Q: What does HSE12 give for rock-salt AlN (-2% uniaxial strain along [110])?
A: The computed band gap is 6.57 eV.
In experiments on unstrained AlN (hexagonal, P63mc), the band gap is 6.28 eV (0 K).

Q: What does r2SCAN give for SbNbO4 in Cmc2_1, orthorhombic?
A: The computed band gap is 2.42 eV.
In experiments on SbNbO4 (Pna21), the band gap is 3.1 eV (powder, diffuse reflectance).

Q: What does HSE06 give for stannite-type Cu2HgGeS4 (-1% biaxial strain in the (100) plane)?
A: The computed band gap is 1.15 eV.
In experiments on unstrained Cu2HgGeS4 (high-temperature orthorhombic, Pmn21), the band gap is 1.6 eV.

Task: estimate the HISS result for Ce3Te4 in I-43d, cubic.
Answer: computed band gap 0.00 eV

Task: estimate the PBEsol result for TaRh2Al in P4/mmm, tetragonal (-3% uniaxial strain along [110], other dimensions held).
Answer: computed band gap 0.00 eV

Task: estimate the HSE06 result for PtAl4Ga in P4/mmm.
Answer: computed band gap 0.00 eV

Q: What does TM give for AgInSeTe in R3m, rhombohedral (+1.2% biaxial strain in the (0001) plane)?
A: The computed band gap is 0.00 eV.

Task: estimate the HISS+SOC result for Ag2Sn5 in C2/m, monoclinic.
Answer: computed band gap 0.00 eV

Q: What does vdW-DF3-opt1 give for TaMoSi2C4 in P3m1 (at 2 GPa)?
A: The computed band gap is 0.00 eV.

Q: What does HSE06+D3 give for I2Br in C2, monoclinic (+1% uniaxial strain along [100], other dimensions held) (remark: doubtful: it relaxed to a cell whose proportions differ from the given one's by over 8%)?
A: The computed band gap is 2.27 eV.

Task: estimate the HSE06 result for NbFeIr2 in P4/mmm.
Answer: computed band gap 0.00 eV

Q: What does PBEsol give for Co2NiAl5 in I4mm (+1.2% uniaxial strain along [100])?
A: The computed band gap is 0.00 eV.